Computed values

A15 Zr3Sn (space group Pm-3n, cubic), point defect O_i by DFT (r2SCAN) -> binding energy of a single interstitial O atom 4.84 eV, effective volume of one added oxygen atom 11.1 Å^3, change in total cell magnetisation on addition of one oxygen atom -1.3 μ_B
LaFeSi (space group P4/nmm, tetragonal) by DFT (r2SCAN) -> bulk elastic modulus 63 GPa
marokite (CaMn2O4) by r2SCAN+U -> modulus of rigidity (G) 79 GPa, Young's modulus (Y) 196 GPa
Ca8La8MnFe8Ta7O48 (space group P1) by r2SCAN+U (remark: the magnetic order is undecided) -> net spin moment 0.03 μB/atom
Ti3Co4Be7Si (space group Immm, orthorhombic) by DFT (r2SCAN) -> D_calc 5.00 g/cc, signed distance to the hull of all other phases (positive above) 20 meV per atom, E_coh per atom 4.65 eV/atom, D(EF) 0.48 per eV per atom
ternary skutterudite Ge3Ir2S3 (space group R-3), carriers: holes by hybrid DFT (HSE06) -> mh* in the lightest direction (HSE06) 0.23 m0, largest eigenvalue of the HSE06 hole effective mass tensor 0.24 m0, assured HSE06 hole DOS effective mass 0.23 m0, valence-band Nv*K* at the HSE06 level 0.9, assured hole Fermi surface complexity factor (HSE06) 0.9, HSE06 minimum direct VB1–VB2 splitting near the VBM 0.98 eV
NiPtSn2 (space group P-3m1), (10-10) surface by RPBE -> RPBE-calculated carbon adsorption energy ΔE_C* 3.74 eV, RPBE adsorption energy of CH3 0.72 eV, RPBE adsorption energy of C relative to that of CH3 3.02 eV
NaCuCdGeS4 (space group I-4, tetragonal) by HSE06+D3 -> net spin moment 0.00 μB/atom
Cu2MoTe4 (space group I-42m) by r2SCAN+rVV10 -> cell volume per atom 27.6 Å³/atom
K2Y3BO4N2 (space group R-3m, rhombohedral) by DFT (r2SCAN) -> D_calc 4.03 g/cc, signed distance to the hull of all other phases (positive above) 38 meV per atom, E_coh per atom 5.96 eV/atom
ZnAl2Se4 (space group Fd-3m) by hybrid DFT (HSE06) -> calculated direct band gap 2.58 eV, calculated band gap with SOC 2.39 eV; vs measured: ZnAl2Se4 (I-4): band gap = 3.68 eV (single crystal, 10 K, direct, from A exciton series limit, E||c, excitonic reflection spectra), band gap = 3.52 eV (13 K, optical energy gap)
Sc8Ag4Ga3Sn (221) (space group Pm-3m, cubic) by DFT (r2SCAN) -> surface energy γ 1.36 J m-2